| formula | symmetry | system | method | remark | result | observed |
|---|---|---|---|---|---|---|
| SnGe5Se12 | C2 | uniaxial strain ∥ [100]: -1% | hybrid DFT (HSE06) | - | theoretical band gap 2.5 eV | - |
| W5MoN6 | P3m1 | -2% biaxial strain in the (0001) plane | MACE-MPA-0 (machine-learned potential) | - | cell volume per atom 12 Å3/atom | - |
| VSnO2 | R-3m | - | MACE-MPA-0 (machine-learned potential) | - | lowest q = 0 optical phonon frequency ν_opt (minus sign if imaginary) 57.31 cm⁻¹ | - |
| delafossite CuAlO2 | R-3m | +3% uniaxial strain along [1-100] | AM05 | doubtful: the result may owe much to the strain of another method's geometry | theoretical band gap 1.9 eV | - |
| Co2Ga2Se5 | P-3m1 | - | HSE06+SOC | - | net magnetization 0.2 μB per atom | - |
| Li2InICl2 | I-42m | - | MS2 | doubtful: it includes the strain energy of another functional's geometry | ΔEf -1.4 eV atom⁻¹ | - |
| C2N2Se3 | Pnma | 3 GPa | rVV10 | - | cell volume per atom 18 Å3/atom | C2N2Se3 (Pnma) at ambient pressure: volume 21.32 Å³/atom (125 K, diffraction) |
| WMoRuNi | Pmm2 | - | DFT-PBEsol | - | cell volume per atom 14 Å3/atom | - |
| Ba2LaRuO6 | R-3 | - | PBE0 | - | net magnetization 0.3 μB per atom | - |
| Sc2FeCo3 | R-3m | - | hybrid DFT (HSE06) | - | density of electronic states g(E) within roughly 0.2 eV on either side of the Fermi level 0.339 states/eV per atom; spin polarization P close to the Fermi level -32.23 %; largest local magnetic moment (spin contribution) 2.852 μ_B | - |
| InGaAlTe3 | Cm | - | DFT (r2SCAN) | - | theoretical band gap 1.4 eV | - |
| Tl2SiS3 | C2/m | - | PET-MAD-S 1.6 (machine-learned potential) | - | ΔEf -0.7 eV atom⁻¹ | - |
| NaAlSe2 | I-42d | in the unit cell of AgAlSe2 | evGW@r2SCAN | - | theoretical lowest direct band-gap energy E_dir 5.502 eV | - |
| Pb2AlTaO6 | P4/mmm | ordering with P4/mmm symmetry, 67% of pairs unlike | hybrid DFT (HSE06) | - | theoretical band gap 3.0 eV | - |
| Pt5Ni4Au | P4/mmm | - | PET-OMat-S (machine-learned potential) | - | lowest q = 0 optical phonon frequency ν_opt (minus sign if imaginary) 34.73 cm⁻¹ | - |
| Li3AuS2 | R32 | - | DFT (LDA) | doubtful | direction-averaged hole mass mh (harmonic mean) 2.741 mₑ | - |